DFT results

rVV10 run on V2NbWTe8 (Pmm2, orthorhombic) finished: lattice constant a = 3.666 Å, lattice constant b = 13.90 Å, lattice constant c = 6.339 Å, density = 7.195 g/cm³, mean distance to the nearest neighbour = 2.761 Å, mean distance from W to its 6 nearest neighbours = 2.782 Å
DFT-PBEsol run on InSn2, (001) thin film, slab thickness of about 7 Å finished: lattice constant a = 3.270 Å, mean distance to the nearest neighbour = 3.270 Å, height between the outermost atoms = 4.780 Å
DFT-PBEsol run on LaFeGe3 (I4mm, tetragonal) finished: lattice constant a = 4.306 Å, lattice constant c = 9.893 Å, density = 7.470 g/cm³, mean distance to the nearest neighbour = 2.457 Å, shortest distance between two atoms = 2.255 Å [lab value: a = 4.366, c = 9.973 Å (295 K, diffraction)]
DFT-PBEsol run on V4Mo3Co (P4/mmm, tetragonal), Hf incorporated on the Mo sublattice (8-fold site), on 1 of 12 sublattice sites finished: lattice constant a = 3.021 Å, lattice constant c = 11.92 Å, mean distance from the doped site to its 8 nearest neighbours = 2.697 Å, change in volume per atom = 1.107 %